| compound | space group | theory | remark | net magnetization [μB/atom] | measured |
|---|---|---|---|---|---|
| Cu4Al3Sb(SO4)8 | C2/m | r²SCANh | - | 0.00 | - |
| NaSrHf7O16 | P1 | PBE0 | the magnetic order is undecided | 0.04 | - |
| Y2Ni3Rh | R-3m | r2SCAN | - | 0.00 | - |
| Sc16Co24NiIr7 | C2/m | r2SCAN | - | 0.00 | - |
| LuInO3 | P63cm | r²SCANh | - | 0.00 | - |
| Mn3Co4Si | I4/mmm | r2SCAN | - | 1.62 | - |
| SnTe3 | P21/m | r2SCAN | - | 0.00 | - |
| CuTa2Te4 | P21/m | PBEsol | - | 0.00 | - |
| NdGaSb2 | I-42d | r2SCAN | 4f moments left out | 0.00 | - |
| MgHgZn2S4 | I-4 | HSE06 | - | 0.00 | - |
| double perovskite Sr2DyRuO6 | - | r2SCAN | 4f moments left out | 0.00 | - |
| Sc2SiSe | I41/amd | r2SCAN | - | 0.00 | - |
| MgRu2Sb | Fm-3m | PBEsol | - | 0.00 | - |
| YHfSn | I4/mmm | r2SCAN | - | 0.49 | - |
| L21 PrAu2In | - | PBEsol | 4f moments left out | 0.00 | - |
| YCo3 | Cmcm | r2SCAN | - | 1.05 | YCo3 (R-3m): saturation moment per atom = 0.3125 μB (polycrystal, 4.2 K, magnetisation isotherms to 10 T) |
| ellisite (Tl3AsS3) | R3m | r2SCAN | - | 0.00 | - |
| Bi2O2S | Pnnm | r2SCAN | - | 0.00 | - |
| rock-salt LaN | Fm-3m | r2SCAN | - | 0.00 | - |
| SrLa2Se4 | I-42d | HSE06 | - | 0.00 | - |
| Ba2Ta2O7 | Cmcm | r2SCAN | - | 0.00 | - |
| Ag2GeTeSe2 | Imm2 | r²SCAN+rVV10 | - | 0.00 | - |
| hexagonal gallium monosulfide | - | r²SCAN+rVV10 | - | 0.00 | - |
| PdSc4O8 | Cmmm | r²SCAN+U+rVV10 | - | 0.00 | - |